Simulation summary

Rb₂SnI₆ (space group Fm3̄m) | r2SCAN | volume 44.5 Å³ per atom [observed: volume 43.36 Å³/atom (diffraction)]
ErMgTl (space group P-62m) | r2SCAN | volume 24.6 Å³ per atom
Al₄GeC₄ (space group P6₃mc) | r2SCAN+rVV10 | volume 11.6 Å³ per atom
CaTi₅O₁₁ (space group Pnma) | HSE06 | volume 11.8 Å³ per atom
CrTiO₄(SO₄) (space group P3) | r2SCAN+U | volume 13.5 Å³ per atom
Lu₂CuO₄ (space group I4/mmm) | r2SCAN+U | volume 11.7 Å³ per atom
CuAuS (space group Pbcm) | r2SCAN | volume 20.2 Å³ per atom
HfTa2Te6 (space group C2/m) | r2SCAN+rVV10 | volume 28.0 Å³ per atom
Ba₃ZnTiWO₉ (space group P6₃mc) | r2SCANh | volume 13.8 Å³ per atom
V₁₂AuGa₃ (space group Pmmm) | r2SCAN | volume 14.0 Å³ per atom
D019 Ni₃In | r2SCAN | volume 12.7 Å³ per atom
TiGeSi (space group Cmcm) | r2SCAN | volume 15.2 Å³ per atom
Gd₂Fe₁₂P₇ (space group Pm) | r2SCAN | volume 13.0 Å³ per atom
CuAlTe2 (space group I-42d) | B3LYP | volume 29.0 Å³ per atom
NaFeSnO₄ (space group P2₁/c) | r2SCAN+U | volume 11.2 Å³ per atom
Li₄SrAl (space group Cmcm) | r2SCAN | volume 25.1 Å³ per atom
Ca2BiF (space group P21/c) | r2SCAN+rVV10 | volume 25.9 Å³ per atom
Pd3Pt2 (space group I4/mmm) | r2SCAN | volume 15.1 Å³ per atom
Cd₅Ga₂Se₈ (space group I4̄m2) | r2SCAN+rVV10 | volume 26.9 Å³ per atom
RaHo₂PdO₅ (space group P4/mbm) | r2SCAN | volume 14.0 Å³ per atom
CaCu₃Fe₂Sb₂O₁₂ (space group Pn3̄) | r2SCAN+U+rVV10 | volume 10.5 Å³ per atom
Bi₄Se₂S (space group R3̄m) | vdW-DF3-opt2 | volume 29.7 Å³ per atom
Mg₃Ni₂Ga (space group Fd3̄m) | r2SCAN | volume 15.5 Å³ per atom [observed: volume 15.80 Å³/atom (293 K, diffraction)]
InGaS₃ (space group P6₁) | r2SCANh | volume 23.8 Å³ per atom
Ba₂PtGe₃ (space group Fmmm) | r2SCAN | volume 27.2 Å³ per atom
BiSbSeBr (space group R3̄m) | r2SCAN | volume 34.5 Å³ per atom
alpha-MoSi₂ | r2SCAN | volume 13.4 Å³ per atom [observed: volume 13.42 Å³/atom (diffraction)]
Ca₂In₂SeS₄ (space group P3̄m1) | r2SCAN+rVV10 | volume 25.6 Å³ per atom
La3Te2S (space group P-3m1) | PBEsol | volume 29.7 Å³ per atom
K₂WSe₄ (space group Pnma) | r2SCAN+rVV10 | volume 30.8 Å³ per atom
Zr5InBi3 (space group P63/mcm) | r2SCAN+rVV10 | volume 22.9 Å³ per atom
Ba₃Y₄O₉ (space group R3) | HSE06 | volume 16.9 Å³ per atom